First-principles data

Compound	Symmetry	System	Theory	Remark	Result	lab value
TiN	-	-	OFR2	-	elastic stiffness constant C33 631 GPa; elastic stiffness constant C44 173 GPa; elastic stiffness constant C66 173 GPa	C44 170 GPa (cubic)
NdB6	Pm-3m, No. 221	-	PBE0	-	enthalpy of formation -0.52 eV/atom	formation enthalpy -327 kJ/mol (at 298 K)
rock-salt PbSe	Fm-3m, No. 225	-	AM05	-	cell volume per atom 28.6 Å^3/atom	volume 28.67 Å³/atom (298 K, diffraction)
SrCd2Sb2	P-3m1, No. 164	-	r2SCAN+D4	-	enthalpy of formation -0.65 eV/atom	-
gamma-CuBr	F-43m	on the r2SCAN structure	an optimally tuned hybrid with spin-orbit coupling	-	computed band-gap energy 2.93 eV	band gap 2.94 eV (298 K)
YAG (Y3Al5O12)	Ia-3d, No. 230	-	PET-MAD, Reuss's bound at 300 K, on a structure that the potential relaxed and DFT didn't	-	bulk modulus 172 GPa	bulk modulus 187 GPa (garnet)
TiMn2	P63/mmc	-	revPBE+D3	-	cell volume per atom 12.2 Å^3/atom	volume 13.27 Å³/atom (diffraction)
rock-salt YS	Fm-3m, No. 225	-	DFT (LDA)	-	enthalpy of formation -2.23 eV/atom	-
Ba2InSbSe5	Cmc21	on the r2SCAN+rVV10 structure	DD-RSH-CAM with spin-orbit coupling	-	computed minimum direct band gap 2.23 eV	-
orthorhombic Ru2Si3	-	-	RPBE	-	a-axis length 11.182 Å; b 9.042 Å; length of lattice vector c 5.592 Å	a = 10.991, b = 8.905, c = 5.495 Å (diffraction, on the paper's own axes)
HgCr2Se4	Fd-3m	-	PBE0	-	Debye temperature θD 253 K	Debye temperature 540 K (spinel, high temperature range)
NdAlGe	I41md	-	HSE06+D3	-	Debye temperature θD 392 K	-
RbY(TeO3)2	Pnma, No. 62	-	revTPSS	-	computed minimum direct band gap 3.13 eV	-
sulvanite (Cu3VS4)	-	-	r2SCAN+D3	-	a-axis length 5.325 Å	a = 5.37 Å (cubic, primitive cell)
Pd2Si	P-62m	-	HSEsol	-	net magnetization 0.00 μB per atom	-
ThSi2-type BaGe2	I41/amd	-	HSE06+D3	-	enthalpy of formation -0.60 eV/atom	-
Dy3Ga5O12 garnet	-	-	r2SCANh	4f levels left out	computed band-gap energy 5.15 eV	-
hawleyite (CdS)	-	-	revPBE+D3	-	isotropic shear modulus 13.9 GPa; isotropic Young's modulus 38.7 GPa; effective isotropic Poisson ratio 0.391; elastic stiffness constant C11 68.2 GPa; elastic stiffness constant C12 54.3 GPa; elastic stiffness constant C13 54.3 GPa	CdS (hexagonal, P63mc): shear modulus 15 GPa (293 K, polycrystal average from single-crystal data), Young's modulus 42 GPa (293 K, polycrystal average from single-crystal data), Poisson's ratio 0.38 (293 K, polycrystal average from single-crystal data)
LiInS2	Pna2_1, No. 33	-	AM05	-	computed band-gap energy 2.32 eV	band gap 3.56 eV (295 K, optical transmittance)
rock-salt RbBr	Fm-3m	-	r2SCAN+D3	-	a-axis length 6.865 Å	a = 6.88 Å (rock salt)
YbTe	Fm-3m	-	DFT (PBEsol)	-	cell volume per atom 29.2 Å^3/atom	volume 32.25 Å³/atom (diffraction)
LiClO4	Pnma, No. 62	-	revPBE	-	cell volume per atom 14.0 Å^3/atom	volume 12.05 Å³/atom (diffraction)
EuZn2P2	P-3m1	-	DFT (PBE)	-	longitudinal sound speed 4.60 km/s; transverse speed of sound 2.70 km/s; Debye temperature θD 328 K	-
rock-salt NdN	-	-	r2SCAN0	4f levels left out	computed minimum direct band gap 1.54 eV	-
Sc3CrO6	R-3, No. 148	-	r2SCANh	-	spin moment of chromium 2.46 μB	-
chalcopyrite ZnSnAs2	-	-	rVV10	-	elastic stiffness constant C33 78.7 GPa; elastic stiffness constant C44 37.9 GPa; elastic stiffness constant C66 38.1 GPa	-
Sm2Mn3Sb4S12	C2/m, No. 12	structure from r2SCAN relaxation	LAK	4f levels left out	computed band-gap energy 1.40 eV	optical gap 1.5 eV
B27 FeB	-	-	r2SCAN0	-	net magnetization 1.50 μB per atom	saturation moment per atom 0.55 μB (beta-FeB type, 4 K, magnetometry)
B33 ZrNi	Cmcm	-	revPBE+D3	-	cell volume per atom 16.0 Å^3/atom	volume 16.65 Å³/atom (diffraction)
filled skutterudite PrFe4P12	-	-	r2SCAN+rVV10	-	isotropic shear modulus 131 GPa; isotropic Young's modulus 313 GPa; effective isotropic Poisson ratio 0.191; elastic stiffness constant C11 355 GPa; elastic stiffness constant C12 75.4 GPa; elastic stiffness constant C13 75.4 GPa	-
K3SbS4	Cmc21	-	DFT (r2SCAN)	-	cohesive energy per atom 3.19 eV/atom	-
ErAu2	I4/mmm, No. 139	-	MS2	-	cell volume per atom 19.6 Å^3/atom	volume 19.94 Å³/atom (diffraction)